Simulation summary

crystal  symmetry  case  theory  remark  result  measured
Ir2Si  Fm-3m  -  AM05  -  incompressibility 281 GPa  -
wurtzite-derived Mg2PN3  -  -0.5% uniaxial strain parallel to [001]  MACE-MPA-0 (machine-learned potential)  -  volume per atom 11 A^3/atom  unstrained Mg2PN3 (Cmc21): volume 10.87 Å³/atom (diffraction)
K2ZnGeCl6  R3  -  DFT (PBEsol)  doubtful: two programs disagree under PBEsol  volume per atom 31 A^3/atom  -
SrNi3Si2  P6/mmm  -  SevenNet-0 (machine-learned potential)  -  G_Hill 47.38 GPa; Young's modulus (Voigt–Reuss–Hill average) 123.6 GPa; elastic stiffness coefficient c11 155.7 GPa; elastic stiffness coefficient c12 69.82 GPa; elastic stiffness coefficient c13 79.75 GPa; elastic stiffness coefficient c33 185.5 GPa  -
V2Ga  I4/mmm  -  r2SCAN+D3(BJ)  doubtful  intraband plasma frequency ωp (E ∥ c) 2.081 eV; ρλ product along [001] 40.83 10⁻¹⁶ Ω m²  -
TiNi2P2  I4/mmm  using the ScNi2P2 cell parameters  PBEsol+DMFT  -  maximum long-time d-shell magnetic moment in the paramagnetic phase 0.233 Bohr magnetons; largest unscreened (instantaneous) d-shell local moment 1.669 Bohr magnetons; quasiparticle mass enhancement 1/Z 1.263  -
MgGa2Te4  P-42m  -  hybrid DFT (HSE06)  -  calculated band-gap energy 1.5 eV  -
L12 Fe3Pt  Pm-3m  +3% biaxial strain in the (111) plane  MACE-MPA-0 (machine-learned potential)  -  strain energy per atom 21.01 meV per atom; ⟨σ∥⟩ (tension positive) 8.130 GPa  -
CoNiAl2  Cm  -  DFT (PBEsol)  -  incompressibility 173 GPa  -
ZnAl2SeTe3  P1  -0.75% uniaxial strain parallel to [001]  vdW-DF-C09  -  volume per atom 29 A^3/atom  -
Zr3MnO  Pm-3m  -  DFT (PBEsol)  -  DOS within ~0.2 eV of EF 0.856 states/eV per atom; spin polarization around the Fermi energy -18.11 %; largest atomic spin magnetic moment 3.219 Bohr magnetons  -
2-MnP4  P-1  +2% biaxial strain in the (010) plane, other dimensions held  DFT (r2SCAN)  -  strain energy per atom 13.88 meV per atom; ⟨σ∥⟩ (tension positive) 7.268 GPa  -
AgAuSn  F-43m  -  GAM  -  DOS within ~0.2 eV of EF 0.416 states/eV per atom; average electron speed at the Fermi level 9.711 10⁵ m/s; polarization-averaged intraband plasma energy 6.471 eV; ⟨ρλ⟩ (orientational average) 11.78 10⁻¹⁶ Ω m²  -
LiHg2TlSe2O2  C2  -  hybrid DFT (HSE06)  doubtful  calculated band-gap energy 0.3 eV  -
Cs2MoO2S2  C2/c  (001) in-plane biaxial strain of -2.4%  hybrid DFT (HSE06)  -  calculated band-gap energy 3.1 eV  -
Cd3HgSb4As4  R3m  (0001) in-plane biaxial strain of +1.5%  AM05  -  volume per atom 25 A^3/atom  -